Simulation summary

| crystal | space group | system | theory | remark | result | lab value |
|---|---|---|---|---|---|---|
| orthorhombic TiLiPO5 | - | - | CHGNet 0.3.0 (machine-learned potential) | - | V/N 11.0 Å3/atom | volume 10.67 Å³/atom (diffraction) |
| SnSiO4 | P2 | - | rigid-ion Morse (force field) | - | min. optical phonon freq. at Γ (imag. as negative) 23.86 cm-1 | - |
| AlAuCdS4 | R3m | - | MACE-MPA-0 (machine-learned potential) | doubtful: it relaxed to a cell whose proportions differ from the given one's by over 8% | E_f -0.38 eV/atom | - |
| SnO2 | P63/mmc | - | GGA-PBEsol | - | E_f -1.24 eV/atom | SnO2 (cassiterite, P42/mnm): formation enthalpy -2.0063 eV/atom (298 K) |
| GeBiInTe4 | - | 2D sheet, under an in-plane biaxial strain of +0.5% | DFT-LDA | - | effective mass of electrons 0.24 m_0 | - |
| Ga2ScYN4 | P2/m | - | PET-OMat-S (machine-learned potential) | - | V/N 11.5 Å3/atom | - |
| Ti3SiO8 | C2 | - | SevenNet-l3i5 (machine-learned potential) | - | V/N 22.5 Å3/atom | - |
| InAlO3 | R3c | - | PBE+D3 | - | harmonic mean of the directional hole effective masses 2.694 m_0 | - |
| Ho3Mn4Ge6 | I4/mmm | - | GGA-PBE | 4f levels left out | calculated band gap on the k-point mesh, which may exceed the true gap (0 if below 0.1 eV) 0.00 eV | - |
| Ta6CAsN4 | Pm | under uniaxial strain of +3% in the [100] direction, other dimensions fixed | revPBE | - | near-Fermi-level density of states (DOS, window half-width ≈ 0.4 eV) 0.214 states/eV per atom | - |
| Nb2Ta2AsP3 | Cm | +2.4% biaxial strain parallel to (010) | GGA-PBEsol | - | lattice constant a 12.12 Å; b 3.273 Å; lattice parameter c 6.870 Å; density 9.090 g/cm³; average distance from each atom to its closest neighbor 2.542 Å; minimum distance from Nb to its nearest neighbors 2.540 Å | - |
| WNbS2Se2 | - | 2D sheet | GGA-PBE | - | lattice constant a 3.345 Å; b 5.787 Å; average distance from each atom to its closest neighbor 2.471 Å; distance between the outermost atomic planes 3.312 Å | - |
| Pd3PtGe2Si2 | Pm | - | r²SCAN | doubtful: it includes the strain energy of another functional's geometry | E_f -0.50 eV/atom | - |
| MoWS2Se2 | Pm | +2% biaxial strain parallel to (001) | r²SCAN+D3(BJ) | - | calculated band gap 0.54 eV | MoWS2Se2 (alloy, P63/mmc): optical gap 1.74 eV (nanostructure, UV-Vis absorbance) |
| cubic LaAlO3 | Pm-3m | -1.5% uniaxial strain along [111] | SevenNet-l3i5 (machine-learned potential) | - | min. optical phonon freq. at Γ (imag. as negative) 119.8 cm-1 | - |
| antifluorite dilithium sulfide | - | -1% biaxial strain parallel to (001) | AM05 | without LO-TO splitting | maximum zone-center phonon frequency (no LO-TO splitting) 388 cm-1 | unstrained Li2S (Fm-3m): highest zone-centre phonon 373 cm⁻¹ (powder, Raman spectroscopy) |
| Se | Pbam | - | r²SCAN+D3(BJ) | - | V/N 24.5 Å3/atom | Se (P21/c): volume 29.25 Å³/atom (150 K, diffraction) |
| VNbC | P3m1 | - | vdW-DF-cx | - | near-Fermi-level density of states (DOS, window half-width ≈ 0.2 eV) 0.563 states/eV per atom | - |
| diindium trioxide | C2/m | - | GGA-PBEsol | doubtful | harmonic mean of the directional hole effective masses 3.415 m_0 | - |
| niobium monophosphide | P63/mmc | input structure: wurtzite (B4) | GGA-PBEsol | - | incompressibility 147 GPa | NbP (I41md): bulk modulus 207 GPa (synchrotron XRD in a diamond anvil cell) |
| GaSc2N3 | P-3m1 | -1.6% uniaxial strain parallel to [11-20] | GGA-PBEsol | - | V/N 10.5 Å3/atom | - |
| Zn2MgO3 | P3m1 | - | mBJ | - | harmonic mean of the directional hole effective masses 1.368 m_0 | - |
| B2AsSb | R3m | -1% uniaxial strain parallel to [0001] | MACE-MPA-0+D3(BJ) (machine-learned potential) | - | total energy per atom referenced to zero strain 0.950 meV per atom; uniaxial stress (tension positive) -1.922 GPa | - |
| MgPtAs2 | R3m | - | GGA-PBE | - | E_f -0.10 eV/atom | - |
| TiGeSi | C2/c | +1% uniaxial strain parallel to [100] | GGA-PBE | - | lattice constant a 4.983 Å; b 8.461 Å; lattice parameter c 5.001 Å; density 5.391 g/cm³; average distance from each atom to its closest neighbor 2.591 Å; minimum distance from Si to its nearest neighbors 2.583 Å | - |
| Hg2SSe | P-4m2 | - | r²SCAN+D3(BJ)-ATM | doubtful | G_VRH 11.24 GPa; VRH Young's modulus 31.60 GPa; elastic modulus C11 79.13 GPa; elastic modulus C12 38.03 GPa; elastic modulus C13 51.74 GPa; elastic modulus C33 65.28 GPa | - |
| TaK3O8 | I-42m | -1.6% biaxial strain parallel to (001) | SCAN | - | effective mass of electrons 1.55 m_0 | - |
| NiCo2Rh | Pmm2 | - | GGA-PBE | - | magnetic moment per atom 1.22 μB/atom | - |
| Pb3Cl5Br | Cmc21 | pressure: 4.5 GPa | DFT-LDA | - | V/N 23.2 Å3/atom | - |
| indium(II) selenide | - | 2D sheet, under an in-plane biaxial strain of +3% | DFT-LDA | - | electron affinity χ 4.07 eV | - |
| PdIrMn2 | C2/m | -1% biaxial strain parallel to (001) | MACE-MPA-0 (machine-learned potential) | - | V/N 14.4 Å3/atom | - |
| lead(II) zirconate | Amm2 | -2% uniaxial strain parallel to [010] | PET-OMat-S (machine-learned potential) | - | total energy per atom referenced to zero strain 3.071 meV per atom; uniaxial stress (tension positive) -3.266 GPa | - |